K4CdAs2 in R-3m, #166 | BLYP+D3(BJ) | cell volume per atom 36.0 A^3/atom [expt.: volume 38.42 Å³/atom (diffraction)]
ordered AgIn0.5Ga0.5O2 in P-3m1, #164 | r2SCAN+D4 | cell volume per atom 13.2 A^3/atom